First-principles data

According to DFT-PBE, a sheet of Zr2HfSnTe8 (remark: doubtful) has a density of electronic states g(E) within roughly 0.2 eV on either side of the Fermi level of 0.313 states/eV per atom. At the DFT-PBE level, Fe3Ni5PdPt3 (Pm) (uniaxial [100] strain of +1%) shows an atomic volume of 13.0 Å^3/atom. According to vdW-DF-cx, ordered W0.5Mo0.5N (Pmm2) (remark: without LO-TO splitting) has a highest-frequency Γ mode without LO–TO splitting of 588 cm-1. At the DFT-PBE level, lutetium pyrosilicate (Lu2Si2O7) (C2/m) (at the lattice parameters of In2Si2O7) (remark: without LO-TO splitting) shows a highest-frequency Γ mode without LO–TO splitting of 1082 cm-1. At the DFT-PBEsol level, AlCoLa2O6 (P4/mmm) shows a density of electronic states g(E) within roughly 0.2 eV on either side of the Fermi level of 0.343 states/eV per atom and a spin polarization near the Fermi level of -73.89 %. At the DFT-PBEsol level, Al2BN3 (P63mc) (at 8 GPa) shows a theoretical E_gap of 4.27 eV. According to DFT-PBEsol, LiSi (Immm) has a mass per unit volume of 1.594 g/cm³, an average nearest-neighbor distance ⟨dNN⟩ of 2.391 Å, a lattice constant a of 4.167 Å, a length of lattice vector b of 5.334 Å, a unit-cell edge length c of 6.566 Å and a mean first-shell distance at the Si site of 2.231 Å. Experimentally, LiSi (I41/a) has a density of 1.852 g/cm³. According to PET-MAD-S 1.6+D3(BJ) (machine-learned potential), Al3AsSb2 (P3m1) (remark: without LO-TO splitting) has a highest-frequency Γ mode without LO–TO splitting of 361 cm-1. According to DFT-PBE, HgMnTe2 (P-4m2) (-1.5% (001) biaxial strain) has a strain along the (001) plane normal of 2.053 %. At the DFT-r2SCAN level, indium fluoride (InF3) (Pm-3m) (-3.6% (001) biaxial strain) shows an atomic volume of 16.7 Å^3/atom. When unstrained InF3 (R-3c) is measured, the volume is 15.19 Å³/atom (diffraction). At the DFT-r2SCAN level, TiNbGe4 (F222) (at 5 GPa) shows an atomic volume of 15.4 Å^3/atom. According to DFT (LDA), ordered PbTi0.5Hf0.5O3 (Pmm2) (-2% (001) biaxial strain) has an atomic volume of 12.8 Å^3/atom. According to EAM (force field), TiTaW2 (P-3m1) (+2% uniaxial strain along [11-20], other dimensions held) has a strain energy per atom of 7.231 meV per atom and an applied uniaxial stress (σ > 0 for tension) of 6.792 GPa. According to DFT (LDA), H2O2Pt (P-3m1) has an atomic volume of 8.1 Å^3/atom. At the PBE+D3(BJ) level, CO4Si (Cmmm) (pressurized to 4 GPa) shows an atomic volume of 7.4 Å^3/atom. According to LDA+U, low-temperature 2H-barium manganite has a largest on-site spin moment of 2.962 Bohr magnetons. Experimentally, it has an ordered moment of 1.31 μB (for Mn, at 1.7 K, by neutron diffraction, on a powder). At the GFN1-xTB (tight binding) level, ordered In0.25Ga0.5Sc0.25N (P-42m) (+2% uniaxial deformation along [100], cell otherwise fixed) shows a strain energy per atom of 1.970 meV per atom and an applied uniaxial stress (σ > 0 for tension) of 2.622 GPa. According to PET-OMAD-S+D3(BJ) (machine-learned potential), a nanosheet of NbReS6W (+2.4% in-plane biaxial strain) has a strain energy per atom of 15.42 meV per atom and an average in-plane stress (tensile positive) of 3.441 N/m. At the DFT-PBE level, calcium zirconate (CaZrO3) (Cm) (-0.8% (010) biaxial strain) shows a strain energy per atom of 1.052 meV per atom and a mean in-plane normal stress in the tension-positive convention of -1.212 GPa. According to DFT (LDA), ordered Hg0.25Mg0.75S0.5Se0.5 (P3m1) (-2% (11-20) biaxial strain) has a strain energy per atom of 4.037 meV per atom and a mean in-plane normal stress in the tension-positive convention of -1.245 GPa. According to revPBE, NiPtSi2Ta2 (P21/m) (remark: doubtful: it includes the strain energy of another functional's geometry) has a formation energy per atom of -0.66 eV atom⁻¹. According to DFT-PBEsol, BBiPd6Zn (P-6) has a theoretical E_gap of 0.00 eV. At the DFT-PBE level, Co3GaSm3 (Cmcm) shows a lattice constant a of 4.205 Å, a length of lattice vector b of 10.10 Å and a unit-cell edge length c of 13.06 Å. At the SevenNet-0 (machine-learned potential) level, ordered Mg0.25Zn0.75Se (Pm-3m) shows an atomic volume of 19.9 Å^3/atom. According to PET-OMat-S (machine-learned potential), AuGe2Ir (Pmn21) has a formation energy per atom of -0.08 eV atom⁻¹. According to PET-MAD-S 1.6 (machine-learned potential), ordered Ta0.5Nb0.5C (P-6m2) has a formation energy per atom of -0.61 eV atom⁻¹. According to PET-OMat-S (machine-learned potential), FeCo2Ni (P4/mmm) (-1% biaxial strain in the (100) plane) has a strain energy per atom of 1.247 meV per atom and a mean in-plane normal stress in the tension-positive convention of -1.954 GPa. According to DFT-PBE, MgMnOS (Cm) (uniaxial [100] strain of +2.4%) has a largest on-site spin moment of 4.125 Bohr magnetons, a strain energy per atom of 2.205 meV per atom and an applied uniaxial stress (σ > 0 for tension) of 2.216 GPa. According to DFT-PBEsol, Ti2PtAu (P4/mmm) (on the lattice of Ti2PtCu) has an average nearest-neighbor distance ⟨dNN⟩ of 2.656 Å and an Au-site bond length averaged over the 14 nearest neighbours of 2.870 Å. According to PBEsol+D3(BJ), AgCuInSn (Pm) (pressurized to 2 GPa) has a density of electronic states g(E) within roughly 0.2 eV on either side of the Fermi level of 0.352 states/eV per atom. According to DFT-PBEsol, sodium lanthanum titanate (NaLaTi2O6) (P4/mmm) (applied [110]–[001] shear of +3.38%) (remark: doubtful) has a harmonic average of the effective mass of holes over crystal directions of 1.211 m0. According to DFT (LDA), BaSnBr4 (P4/nmm) has a harmonic average of the effective mass of holes over crystal directions of 0.982 m0.